Compound & Space group & Case & Theory & Remark & Result & experiment \\
\hline
trigonal ordered Hf₀.₂₅Zr₀.₅Ti₀.₂₅N & P3m1 & neutral missing N atom (next to 3 Hf and 3 Zr), supercell size: 32 atoms & optB88-vdW & - & D(E) averaged from about 0.4 eV below to about 0.4 eV above E_F 0.347 states/eV per atom & - \\
orthorhombic Al1 Ba1 Sn3 Sr1 Zn4 & I2₁2₁2₁ & - & PBEsol & doubtful & D(E) averaged from about 0.4 eV below to about 0.4 eV above E_F 0.250 states/eV per atom & - \\
cubic Rh-Pd compound RhPd₇ & Fm3̄m & Rh-site Cu, on 1 of 4 sublattice sites & HSEsol & - & D(E) averaged from about 0.4 eV below to about 0.4 eV above E_F 0.587 states/eV per atom; spin polarisation in the vicinity of the Fermi level -75.88 %; maximum spin magnetic moment on a single atom 1.615 μ_B & - \\
monoclinic La-Zn-In compound La₃Zn₈In₃ & C2/m & - & LDA & - & D(E) averaged from about 0.4 eV below to about 0.4 eV above E_F 0.523 states/eV per atom & - \\
HfMoSn2Se8 & C2/m & - & optB88-vdW & - & D(E) averaged from about 0.4 eV below to about 0.4 eV above E_F 0.454 states/eV per atom; spin polarisation in the vicinity of the Fermi level 24.97 %; maximum spin magnetic moment on a single atom 1.084 μ_B & - \\
orthorhombic niobium platinum silicide (NbPtSi) & Pnma & - & TM & - & D(E) averaged from about 0.4 eV below to about 0.4 eV above E_F 0.560 states/eV per atom & - \\
YTiGe & I4/mmm & neutral Ge vacancy, 30-atom cell & r2SCAN & - & D(E) averaged from about 0.4 eV below to about 0.4 eV above E_F 0.560 states/eV per atom; spin polarisation in the vicinity of the Fermi level 22.67 %; total spin moment m_s of the cell 19.95 μ_B; maximum spin magnetic moment on a single atom 1.282 μ_B & - \\
monoclinic PtTe₂ (platinum ditelluride) & C2/m & - & HSE06+D3(BJ) & - & D(E) averaged from about 0.4 eV below to about 0.4 eV above E_F 0.236 states/eV per atom & - \\
orthorhombic In3 S2 Se2 & Imma & - & HSE06 & - & D(E) averaged from about 0.4 eV below to about 0.4 eV above E_F 0.274 states/eV per atom & - \\
CoPt2Ni2 & R3m & neutral Pt vacancy (next to 3 Ni and 9 Pt), 35-atom cell & r2SCAN & - & D(E) averaged from about 0.4 eV below to about 0.4 eV above E_F 0.963 states/eV per atom; spin polarisation in the vicinity of the Fermi level -60.56 %; total spin moment m_s of the cell 28.95 μ_B; maximum spin magnetic moment on a single atom 2.141 μ_B & - \\
Mg2Ni3B & R-3m & - & LDA & - & D(E) averaged from about 0.4 eV below to about 0.4 eV above E_F 0.475 states/eV per atom & - \\
tetragonal Hf-Ti-Al compound HfTi₂Al₄ & I4/mmm & Al-site Pb, on 1 of 16 sublattice sites & LDA & - & D(E) averaged from about 0.4 eV below to about 0.4 eV above E_F 0.722 states/eV per atom & - \\
cubic strontium ferrate(IV) & - & Sr-site Ru, on 1 of 8 sublattice sites & PBEsol & - & D(E) averaged from about 0.4 eV below to about 0.4 eV above E_F 0.344 states/eV per atom; spin polarisation in the vicinity of the Fermi level -34.03 %; total spin moment m_s of the cell 26.04 μ_B; maximum spin magnetic moment on a single atom 2.697 μ_B & - \\
CaCo2As2 & Cmme & - & r2SCAN & - & D(E) averaged from about 0.4 eV below to about 0.4 eV above E_F 0.643 states/eV per atom; spin polarisation in the vicinity of the Fermi level -6.54 %; maximum spin magnetic moment on a single atom 0.896 μ_B & CaCo2As2 (I4/mmm): ordered moment 0.37 μB (for Co, 10 K, saturation magnetisation) \\
Ir3PtAl4 & P4/mmm & - & BEEF-vdW & - & D(E) averaged from about 0.4 eV below to about 0.4 eV above E_F 0.212 states/eV per atom & - \\
Nb & Im-3m & Al substituting for Nb, 1 in 32 & rev-vdW-DF2 & - & D(E) averaged from about 0.4 eV below to about 0.4 eV above E_F 1.316 states/eV per atom & - \\